DFT results

Experimentally, unstrained LiZnNbO4 (tetragonally distorted spinel, P4122) has c = 8.427 Å.
Q: What does PBEsol give for LiZnNbO4 in P4122 (-1% biaxial strain in the (100) plane)?
A: The lattice parameter c is 8.264 Å, the density is 5.020 g/cm^3, the avg. NN distance rNN is 1.925 Å, the smallest first-neighbour distance of zinc is 1.945 Å, the distance from Zn to its farthest first-shell neighbor is 1.965 Å and the out-of-plane strain normal to (100) is 0.822 %.

Task: estimate the PBE+D3(BJ) result for ordered HfS1.5Te0.5 in P3m1, No. 156 (remark: doubtful).
Answer: lattice parameter c 12.15 Å

Experiment gives BiF5 (I4/m) a = 6.581, c = 4.229 Å (diffraction) and a density of 5.4 g/cm³ (tetragonal).
Task: estimate the PBE+D3(BJ) result for BiF5 in I4/m, No. 87.
Answer: lattice parameter c 4.336 Å, density 5.228 g/cm^3 and avg. NN distance rNN 2.020 Å

Q: What does r2SCAN give for ordered PbZr0.5Ti0.5O3 in I4mm, No. 107 (-1.6% biaxial strain in the (001) plane) (remark: doubtful)?
A: The lattice parameter c is 8.649 Å, the smallest first-neighbour distance of zirconium is 1.930 Å, the distance from Zr to its farthest first-shell neighbor is 2.548 Å and the out-of-plane strain normal to (001) is 3.397 %.

In experiments on unstrained NaMnP (Cu2Sb type, P4/nmm), the density is 3.13 g/cm³ (measured density).
Task: estimate the PBEsol result for NaMnP in P4/nmm (-0.5% biaxial strain in the (100) plane).
Answer: lattice parameter c 6.990 Å, density 3.765 g/cm^3, avg. NN distance rNN 2.468 Å, smallest first-neighbour distance of sodium 2.875 Å, distance from Na to its farthest first-shell neighbor 3.308 Å and out-of-plane strain normal to (100) 0.492 %

Q: What does PBEsol give for Hf3Ge3N8 in R3, No. 146 (remark: doubtful)?
A: The lattice parameter c is 6.470 Å.

As measured, unstrained ScCl3 (α-TiCl3 type, R-3) has a = 6.38, c = 17.78 Å (X-ray diffraction).
Task: estimate the PBE+D3(BJ) result for ScCl3 in R-3, No. 148 (+4.5% biaxial strain in the (0001) plane) (remark: doubtful).
Answer: lattice parameter c 17.48 Å and out-of-plane strain normal to (0001) -1.291 %

Measurements on SiO2 (P41212) find a = 4.971, c = 6.918 Å (tetragonal).
Task: estimate the PBEsol result for α-cristobalite SiO2 (remark: doubtful).
Answer: lattice parameter c 7.038 Å

Task: estimate the PBEsol result for GaZnYO4 in R3m, No. 160 (+1.6% biaxial strain in the (10-10) plane).
Answer: lattice parameter c 25.43 Å, density 5.503 g/cm^3, avg. NN distance rNN 1.993 Å, smallest first-neighbour distance of zinc 1.978 Å, distance from Zn to its farthest first-shell neighbor 2.048 Å and out-of-plane strain normal to (10-10) -1.673 %

Task: estimate the PBEsol result for Pt6FeMn in P4/mmm, No. 123 (+0.8% biaxial strain in the (100) plane).
Answer: lattice parameter c 7.798 Å, density 18.29 g/cm^3, avg. NN distance rNN 2.720 Å, smallest first-neighbour distance of platinum 2.715 Å, distance from Pt to its farthest first-shell neighbor 2.773 Å and out-of-plane strain normal to (100) -0.904 %

Q: What does LDA give for ordered PbGe0.75Sn0.25 in Pmm2, No. 25 (remark: doubtful)?
A: The lattice parameter c is 13.21 Å.

Q: What does PBEsol give for ZrCdO3 in R3c, No. 161 (-0.5% biaxial strain in the (10-10) plane)?
A: The lattice parameter c is 14.43 Å, the density is 6.510 g/cm^3, the avg. NN distance rNN is 2.087 Å, the smallest first-neighbour distance of zirconium is 2.052 Å, the distance from Zr to its farthest first-shell neighbor is 2.161 Å and the out-of-plane strain normal to (10-10) is 0.482 %.

Task: estimate the PBEsol result for Mg2AsF in R-3m, No. 166 (at 10 GPa).
Answer: lattice parameter c 9.069 Å, density 4.104 g/cm^3, avg. NN distance rNN 2.130 Å and average Mg-site bond length (14 nearest neighbors) 2.881 Å

Q: What does PBE give for ZnGeN2 in P3m1, No. 156 (+1.6% biaxial strain in the (10-10) plane)?
A: The lattice parameter c is 5.445 Å, the density is 5.629 g/cm^3, the avg. NN distance rNN is 1.898 Å, the smallest first-neighbour distance of zinc is 1.996 Å, the distance from Zn to its farthest first-shell neighbor is 2.163 Å and the out-of-plane strain normal to (10-10) is -1.064 %.

Q: What does PBEsol give for NiCoSi4 in R-3m, No. 166 (+1% biaxial strain in the (10-10) plane)?
A: The lattice parameter c is 18.67 Å, the density is 4.975 g/cm^3, the avg. NN distance rNN is 2.298 Å, the smallest first-neighbour distance of cobalt is 2.290 Å, the distance from Co to its farthest first-shell neighbor is 2.308 Å and the out-of-plane strain normal to (10-10) is -0.843 %.

Q: What does PBE+D3(BJ) give for AlIn2Te2S2 in P3m1, No. 156 (at 3 GPa) (remark: doubtful)?
A: The lattice parameter c is 12.24 Å.

Q: What does PBE give for InZnAg6 in P4/mmm, No. 123 (-0.8% uniaxial strain along [100])?
A: The lattice parameter c is 8.319 Å, the density is 9.535 g/cm^3, the avg. NN distance rNN is 2.889 Å, the smallest first-neighbour distance of indium is 2.943 Å, the distance from In to its farthest first-shell neighbor is 3.010 Å and the average transverse strain is 0.338 %.

When unstrained Bi3Se4 (rhombohedral, related to tetradymite, R-3m) is measured, a = 4.23, c = 40.5 Å (hexagonal axes, electron diffraction).
Q: What does PBE+D3(BJ) give for Bi3Se4 in R-3m, No. 166 (+0.8% uniaxial strain along [11-20])?
A: The lattice parameter c is 37.00 Å, the density is 7.912 g/cm^3, the avg. NN distance rNN is 2.899 Å, the smallest first-neighbour distance of bismuth is 2.849 Å, the distance from Bi to its farthest first-shell neighbor is 3.153 Å and the average transverse strain is -0.461 %.

Q: What does PBEsol give for GaLaAs in I-4m2, No. 119 (-2% biaxial strain in the (100) plane)?
A: The lattice parameter c is 15.91 Å, the density is 6.933 g/cm^3, the avg. NN distance rNN is 2.696 Å, the smallest first-neighbour distance of arsenic is 2.442 Å, the distance from As to its farthest first-shell neighbor is 2.454 Å and the out-of-plane strain normal to (100) is 2.682 %.

Q: What does PBEsol give for Co2Fe in P-6m2, No. 187 (+2.4% biaxial strain in the (0001) plane) (remark: doubtful)?
A: The lattice parameter c is 12.02 Å, the distance from Co to its farthest first-shell neighbor is 2.501 Å and the out-of-plane strain normal to (0001) is -0.026 %.

Task: estimate the PBEsol result for Sn2Si3Ge5 in I-4m2 (+1.5% biaxial strain in the (100) plane).
Answer: lattice parameter c 29.25 Å, density 4.661 g/cm^3, avg. NN distance rNN 2.491 Å, smallest first-neighbour distance of tin 2.606 Å, distance from Sn to its farthest first-shell neighbor 2.622 Å and out-of-plane strain normal to (100) -1.011 %

Task: estimate the PBE result for ordered MgSn0.5Si0.5N2 in I-4, No. 82 (-0.75% biaxial strain in the (100) plane).
Answer: lattice parameter c 8.823 Å, density 4.216 g/cm^3, avg. NN distance rNN 1.893 Å, smallest first-neighbour distance of silicon 1.771 Å, distance from Si to its farthest first-shell neighbor 1.772 Å and out-of-plane strain normal to (100) 0.736 %

Task: estimate the PBEsol result for ordered Sn0.5Si0.5C in P-4m2, No. 115 (-1% biaxial strain in the (100) plane).
Answer: lattice parameter c 4.671 Å, density 5.592 g/cm^3, avg. NN distance rNN 1.969 Å, smallest first-neighbour distance of silicon 1.911 Å, distance from Si to its farthest first-shell neighbor 1.924 Å and out-of-plane strain normal to (100) 0.444 %

Measurements on unstrained Ti (α (hcp), P63/mmc) find a = 2.95, c = 4.65 Å and a density of 4.54 g/cm³ (293 K).
Task: estimate the LDA result for hcp Ti (-1.6% biaxial strain in the (10-10) plane).
Answer: lattice parameter c 4.454 Å, density 5.015 g/cm^3, avg. NN distance rNN 2.747 Å, smallest first-neighbour distance of titanium 2.747 Å, distance from Ti to its farthest first-shell neighbor 2.892 Å and out-of-plane strain normal to (10-10) 1.818 %